BaMn2P2 [I4/mmm] by PBE+U -> B_0 48 GPa
NaCl-type SnTe by r²SCAN+rVV10 -> B_0 47 GPa [experimental value: bulk modulus = 43.5 GPa (cubic, 300 K)]
dwornikite (NiSO4·H2O) by vdW-DF2, Reuss's bound, as under hydrostatic pressure -> B_0 58 GPa [experimental value: bulk modulus = 60 GPa (monoclinic kieserite type (alpha), high-pressure crystallography)]
Eu [No. 229] by BLYP -> B_0 13 GPa [experimental value: Eu (bcc, Im-3m): bulk modulus = 8.3 GPa (300 K)]
CoS2 [No. 205] by revPBE -> B_0 112 GPa [experimental value: bulk modulus = 118.3 GPa (cattierite, single crystal, linear P-V fit to 3.6 GPa, static compression)]
orthorhombic BeSiN2 by PBE -> B_0 220 GPa
rutile GeO2 [No. 136] by HSE06+D3 -> B_0 268 GPa [experimental value: bulk modulus = 258 GPa (rutile, K' assumed 7)]
A15 V3Ge [No. 223] by PBE+D3 -> B_0 202 GPa [experimental value: bulk modulus = 176.7 GPa (A15, 4 K, adiabatic)]